DFT results

hexagonal Bi3(TeO6)(BO3) (space group P6_3); HSE06; unit cell dimension a: 8.833 Å; unit cell dimension c: 5.886 Å; vs lab value: a = 8.751, c = 5.898 Å (293 K, diffraction)
half-Heusler HfPdSn (space group F-43m); revPBE+D3; computed minimum direct band gap: 1.30 eV
trigonal RbFeMo2O8 (space group P-3m1); B3LYP; computed minimum direct band gap: 3.89 eV
chalcopyrite AgInTe2; BEEF-vdW; unit cell dimension a: 6.651 Å; unit cell dimension c: 13.089 Å; vs lab value: a = 6.42, c = 12.59 Å (chalcopyrite, 298 K)
tetragonal WSi2 (space group I4/mmm); r2SCAN; unit cell dimension a: 3.212 Å; unit cell dimension c: 7.803 Å; vs lab value: a = 3.211 Å (tetragonal)
tetradymite-type Sb2Te2Se (space group R-3m); r2SCAN0; Debye temperature: 155 K
tetragonal ZnIn2Te4 (space group I-4), geometry optimized at the r²SCAN+rVV10 level; an optimally tuned hybrid with spin-orbit coupling; computed minimum direct band gap: 1.64 eV; vs lab value: smallest direct gap = 1.87 eV (reflectivity)
scheelite-type HfGeO4; revPBE+D3; enthalpy of formation: -2.54 eV per atom